Simulation summary

## CsCo2O4 (space group I-4)
hybrid DFT (HSE06) results
theoretical bandgap: 2.5 eV

## Al2SiO2N2 (space group Pm)
DFT (r2SCAN) results
theoretical bandgap: 2.9 eV
measured: Al2SiO2N2 (beta-sialon, P63/m): band gap 5.0 eV (ceramic)

## HfTaN3 (space group Pnma)
hybrid DFT (HSE06) results
theoretical bandgap: 0.0 eV

## SrSiN2 (space group P21/c)
DFT (r2SCAN) results
theoretical bandgap: 3.4 eV
measured: optical gap 4.2 eV (roughly, at an unstated temperature)